First-principles data

* Ga2S3 (R-3c), (0001) in-plane biaxial strain of +3.6%: DFT-PBE (remark: without LO-TO splitting) highest-frequency Γ mode without LO–TO splitting 318 cm-1; vs observed: unstrained Ga2S3 (Cc): highest zone-centre phonon 411 cm⁻¹ (powder, infrared spectroscopy)